Computed values

With MACE-MPA-0 (machine-learned potential), we obtain for Pt2GeSi [Pmc21] (+0.75% uniaxial strain along [010]) an energy relative to the unstrained cell of 0.395 meV/atom and a uniaxial stress, positive in tension of 1.063 GPa.
Experimentally, Ga3AlN4 (alloy, P63mc) has a band gap of 3.95 eV (film, 106 nm, 300 K, spectroscopic ellipsometry). Calculations on gallium aluminum nitride (Ga3AlN4) [P-43m, cubic] (+1% biaxial strain in the (001) plane) with PBE0@PBE yield a calculated smallest direct gap of 4.179 eV.
Calculations on cobalt palladium germanide (Co2PdGe) [Fm-3m, cubic] (on the lattice of Co2NiGe) with DFT-PBE yield a magnetic moment of 0.6 μB per atom.
Calculations on Ag2CeAs2 [P-3m1] (-0.5% biaxial strain in the (10-10) plane) with TASK yield a calculated smallest direct gap of 0.678 eV.
Calculations on MgAuGa intermetallic [P-62m, hexagonal] (+1% biaxial strain in the (11-20) plane) with DFT-PBEsol yield a density of states within about 0.2 eV of the Fermi level of 0.283 states/eV per atom, an energy relative to the unstrained cell of 1.233 meV/atom and a mean in-plane stress, positive in tension of 1.287 GPa.
With DFT-r2SCAN, we obtain for ZrTi3O8 [C222] (+2.4% shear strain between [100] and [010]) (remark: doubtful: the cells may differ in a second way, such as a distortion that only some of them made, so their differences needn't come from the stated change) a calculated band gap of 2.7 eV.
With DFT-PBE, we obtain for Ca3PSb [Pmm2, orthorhombic] a lowest optical phonon at the zone centre (negative if imaginary) of 62.44 cm⁻¹.
Calculations on CsRbSiBrI5 [Imm2] (+2.4% biaxial strain in the (001) plane, other dimensions held) with DFT-r2SCAN yield an electron effective mass of 0.38 electron masses.
With r2SCAN+D3(BJ), we obtain for BiSb3Se3Te3 [R3m, rhombohedral] (-2.25% biaxial strain in the (001) plane) an energy relative to the unstrained cell of 8.644 meV/atom and a mean in-plane stress, positive in tension of -2.074 GPa.
Calculations on CdBe4S3Se2 [R3m, rhombohedral] with DFT-r2SCAN yield a hole mass (harmonic mean over directions) of 0.697 m_e.
With DFT-PBEsol, we obtain for Zr2TiPdSi4 [Pm] (+4.5% uniaxial strain along [001], other dimensions held) a density of states within about 0.2 eV of the Fermi level of 0.423 states/eV per atom, an energy relative to the unstrained cell of 15.45 meV/atom and a uniaxial stress, positive in tension of 6.625 GPa.
With DFT-PBEsol, we obtain for MgScSe2I [I-4m2] (+1.5% shear strain between [001] and [100]) an energy relative to the unstrained cell of 0.219 meV/atom and a shear stress of 0.161 GPa.
Calculations on SrCaTiSnO6 [I-4, tetragonal] with DFT-PBE yield an electron effective mass of 0.66 electron masses.
With CHGNet 0.3.0 (machine-learned potential), we obtain for TiCo6Ge3Si3 [P3m1, trigonal] (-1% biaxial strain in the (0001) plane) an energy relative to the unstrained cell of 1.661 meV/atom and a mean in-plane stress, positive in tension of -2.064 GPa.
With PBE+D3, we obtain for Al2B3N4P [Imm2, orthorhombic] (+3.38% shear strain between [001] and [100]) a hole mass (harmonic mean over directions) of 0.428 m_e.
Calculations on Al3GaSb2As2 [Fmm2, orthorhombic] with PET-OMAD-S (machine-learned potential) yield a volume of 26 Å³ per atom.
When Mo (Im-3m) is measured, the volume is 15.57 Å³/atom (diffraction). Calculations on Mo with DFT-PBE yield a volume of 16 Å³ per atom.
Calculations on MoSSe [P3m1, trigonal] with DFT (LDA) yield a volume of 18 Å³ per atom.
Calculations on Zn3InAlO6 [R3m] (+1.5% uniaxial strain along [11-20]) with DFT-PBE yield a calculated smallest direct gap of 1.253 eV.
Measurements on GeBi2Te4 (R-3m) find a formation enthalpy of -114 kJ/mol. With rev-vdW-DF2, we obtain for GeBi2Te4 [R-3m, rhombohedral] a formation energy of -0.2 eV per atom.
Calculations on In2Ga2Se3Te [Fmm2, orthorhombic] with DFT-PBEsol yield a lattice constant a of 6.373 Å, a lattice constant b of 11.41 Å, a lattice constant c of 11.26 Å, a density of 5.954 g/cm³, a mean distance to the nearest neighbour of 2.659 Å and a shortest distance from Te to its first shell of neighbours of 2.638 Å.
Calculations on a two-dimensional (2D) nanosheet of tin oxide (SnO) (+1.5% biaxial strain in its plane) with DFT-PBEsol yield an electron affinity of 2.6 eV.
As measured, TiO2 (TiO2(B)) has a band gap of 3.0 eV (n-type). Calculations on titanium oxide (TiO2) [P3121, trigonal] (-1.5% uniaxial strain along [0001]) with GFN1-xTB (tight binding) yield a calculated band gap of 3.1 eV.
Calculations on ZrMoN2 [P-6m2] (-0.5% biaxial strain in the (0001) plane) with DFT-PBEsol (remark: without LO-TO splitting) yield a highest zone-center phonon of 630 cm⁻¹.
With DFT-PBE, we obtain for strontium hafnium titanium oxide (Sr2HfTiO6) [C2/m, monoclinic] a mean distance from the Ti site to its 6 nearest neighbours of 1.983 Å.
Calculations on tantalum niobium molybdenum carbide (TaNb2MoC3) [R3m, rhombohedral] with DFT-PBE yield a density of states within about 0.2 eV of the Fermi level of 0.223 states/eV per atom.
With DFT-PBEsol, we obtain for Ti4VC2N3 [R3m] a formation energy of -1.4 eV per atom.
Calculations on lithium manganese niobium oxide (Li2MnNbO4) [Imma, orthorhombic] (-0.75% biaxial strain in the (010) plane) with DFT-PBE yield a longest distance from O to its first shell of neighbours of 2.257 Å and a strain normal to the (010) plane of 0.534 %.
Calculations on Mo4S4Se3Te [P3m1, trigonal] with GFN1-xTB (tight binding) (remark: doubtful: it relaxed to a cell whose proportions differ from the given one's by over 8%) yield a volume of 19 Å³ per atom.
Experimentally, FeCo (Pm-3m) has a volume of 11.66 Å³/atom (diffraction). With DFT-PBEsol, we obtain for CsCl-type FeCo a volume of 11 Å³ per atom.
Calculations on GeSi3 [P3m1, trigonal] with DFT-PBEsol yield a volume of 21 Å³ per atom.
Calculations on Li3PS4 [I-42m, tetragonal] with DFT-PBE yield an electron effective mass of 1.15 electron masses.